First-principles data

1. monoclinic MnSiN2 (Cm), uniaxial [001] strain of -1.5%: GGA-PBEsol unit-cell edge length a 4.941 angstrom, unit-cell edge length b 2.838 angstrom, c-axis lattice parameter 5.346 angstrom, density 4.920 g/cc, average nearest-neighbor distance 1.768 angstrom, min. Si–1NN distance 1.698 angstrom; vs experiment: unstrained MnSiN2 (β-NaFeO2 type, Pna21): density = 4.22 g/cm³ (directly measured, not X-ray)
2. Ni3Zn4 (C2/m): GGA-PBEsol cell volume per atom 14 A^3/atom
3. 2H-SnS2, external pressure of 4.5 GPa: HSE calculated band-gap energy 1.5 eV; vs experiment: SnS2 (P-3m1) at ambient pressure: band gap = 2.28 eV (single crystal, XPS and inverse photoemission)
4. 4H-SiC (P63mc), started as P63mc: r2SCAN+rVV10 calculated E_g (direct) 3.757 eV; vs experiment: SiC (cubic, F-43m): smallest direct gap = 6.0 eV (300 K)
5. trigonal Hf2TiCN2 (P3m1), (11-20) biaxial strain, ε_∥ = +1%, ε_⊥ = 0: SevenNet-l3i5 (machine-learned potential) E(ε) − E(0) 3.693 meV atom⁻¹, average in-plane stress (tensile positive) 5.093 GPa
6. trigonal SnSi7 (P3m1): rSCAN calculated band-gap energy 0.0 eV
7. antifluorite Mg2Sn, external pressure of 4 GPa: GW (G0W0 from PBE) calculated E_g (direct) 2.389 eV; vs experiment: Mg2Sn (Fm-3m) at ambient pressure: smallest direct gap = 1.2 eV
8. monoclinic Ru2Co4NiPt (P2/m), +3% (010) biaxial strain: GGA-PBE electronic DOS in a window of about ±0.2 eV centered on the Fermi energy 1.404 states/eV per atom, spin polarization near the Fermi level -31.75 %, highest spin magnetic moment among all atomic sites 1.915 μ_B, E(ε) − E(0) 23.49 meV atom⁻¹, average in-plane stress (tensile positive) 10.11 GPa
9. tetragonal CdSnO2 (P4mm): PBE+D3(BJ) hole effective mass (harmonic mean over directions) 0.749 m₀
10. rhombohedral Cd7S6Se (R3m): DFT-LDA hole effective mass (harmonic mean over directions) 0.287 m₀
11. BaSrZr2O6 (Cmcm), -0.8% biaxial strain in the (001) plane: mBJ (remark: doubtful) hole effective mass (harmonic mean over directions) 2.496 m₀
12. 1T-NbSe2 (P-3m1), -2% biaxial strain in the (0001) plane: GFN1-xTB (tight binding) lowest optical phonon frequency at Γ (imaginary shown as negative) 112.0 1/cm
13. tetragonal IrMn (P4/mmm), +2.4% (001) biaxial strain: GGA-PBEsol cell volume per atom 13 A^3/atom; vs experiment: unstrained IrMn (P4/mmm): volume = 13.53 Å³/atom (diffraction)
14. orthorhombic SiO2 (Pccn), +3% (100) biaxial strain: HSE06@PBE calculated E_g (direct) 7.302 eV; vs experiment: unstrained SiO2 (P42/mnm): optical gap = 8.75 eV (single crystal, 290 K, optical absorption threshold)
15. trigonal BaAg2S2 (P-3m1): GGA-PBEsol enthalpy of formation -0.9 eV atom⁻¹
16. trigonal InGaAlSb3 (P3m1): GGA-PBEsol cell volume per atom 31 A^3/atom